compound; space group; case; method; calculated band gap [eV]; lab value
RuO₄; C2/c; at 3 GPa; GW (G0W0 from r²SCAN); 4.89; -
Cd₃Zn₃TeS₃Se₂; Cm; -; revM06; 3.11; -
AlSiSbN₄; R3; -; DD-RSH-CAM; 3.95; -
LaY₂RhPd₂Al₃; Amm2; -; LDA; 0.00; -
TiVAl; I4mm; -; TM; 0.00; -
Co₂Au₁₀InSn₃; Cm; spins ferromagnetic; PBEsol; 0.00; -
ScIrCo₂; P4/mmm; -; HSEsol; 0.00; -
ZrSnMoO₆; Cm; -; PBEsol; 0.00; -
C₈H₂₀AsLiO₄; C2/c; at 6 GPa; rVV10; 0.00; -
InCoI₃; C2/m; on the lattice of InMnI3; PBEsol+DMFT; 2.83; -
Ba₂SrFeSe₆; I4/m; -; PBEsol+DMFT; 0.23; -
HfAuGeSi; P4/nmm; -; LDA; 0.00; -
LaNiO₃; R-3c; +2.4% uniaxial strain along [1-100]; HSE06; 0.00; unstrained LaNiO3 (R-3c): band gap 0 eV (a metal, no gap)
C6H6N2O5; P21/c; at 1 GPa; TM; 2.47; -
Rb₂Ag₂ZrSe₄; C222; at 1 GPa; HSEsol; 2.44; -
TaS₂; R-3m; -1% uniaxial strain along [11-20]; HSE06+D3(BJ); 0.00; -
Ga6PAs5; C2; -; r2SCAN; 1.17; -
Ba₂UCrO₆; Fm-3m; -; PBEsol+U; 1.50; -
Zn₄SeTe₂S; Cm; +1.6% uniaxial strain along [001]; DSH; 2.05; -
Ta3Co4Ge2Si2; Immm; -; HISS; 0.00; -
YAuOTe; Cmme; on the lattice of YAuOSe; GW (G0W0 from r²SCAN); 0.41; -
Li₄OBr₂; I4/mmm; +1% biaxial strain in the (110) plane; HSE06; 5.97; -
In₃AlAs₂Sb₂; P-4m2; -; GW (G0W0 from r²SCAN); 0.64; -
Sb2STe2; P2/m; +2% uniaxial strain along [010], other dimensions held; HSE06+D3; 0.49; -
Nb3Au2; I4/mmm; -; HSE06; 0.00; -
Sn₄H₈N₂S₂; C2/c; -1% biaxial strain in the (001) plane; r²SCAN+rVV10; 1.72; -
YVSe₄; I4₁/a; -; HSE06; 0.94; -
ordered Mg₀.₅Cd₀.₅S; P4/mmm; at 3 GPa; HSE06; 1.22; -
Ga₃Al₃P₄As₂; P3m1; -; r²SCAN+rVV10; 1.71; -
Mg3Al2S6; R3; on the lattice of Mg3Al2Se6; HSE06; 3.48; -
Mo3SSe5; Cm; -; rev-vdW-DF2; 0.82; -
Ge3O4; Pbam; +3.38% shear strain between [100] and [010]; HSE06; 2.25; -